[G0W0 with spin-orbit coupling] B20 ruthenium monosilicide: calculated band gap = 0.37 eV [observed: band gap = 0.26 eV (electrical transport)]
[HSE06] N3 P1 Si1 in P2₁, monoclinic: calculated band gap = 5.78 eV
[HSE06] Fe1 O6 Sb1 Ti1 in P4₂nm, tetragonal: calculated band gap = 3.19 eV
[HSE06] Cr1 F1 O1 in Pmmn, orthorhombic: calculated band gap = 4.09 eV
[HSE06] Ag1 O8 V3 in P2₁/m, monoclinic: calculated band gap = 2.07 eV
[r²SCAN+rVV10] Cu2BeSnTe4 in Pc: calculated band gap = 0.24 eV
[HSE06+D3] bismuth telluride in Pnma, orthorhombic: calculated band gap = 0.70 eV [observed: Bi2Te3 (rhombohedral tetradymite, R-3m): band gap = 0.17 eV]
[HSE06] enstatite (magnesium metasilicate): calculated band gap = 6.77 eV [observed: band gap = 8.8 eV (enstatite, 300 K, normal-incidence specular reflectance)]
[HSE06] O5 P1 Sb1 in C2/c, monoclinic: calculated band gap = 4.94 eV
[PBEsol] NbMo2O6 in P42/mnm: calculated band gap = 0.00 eV
[HSE06] As1 Pb1 Sb1 Zn1 in Cc, monoclinic: calculated band gap = 0.00 eV
[r²SCANh] Ag3 Cu1 S2 in I4₁/a, tetragonal: calculated band gap = 1.93 eV [observed: Ag3 Cu1 S2 (jalpaite, I41/amd): band gap = 1.05 eV (298 K, direct)]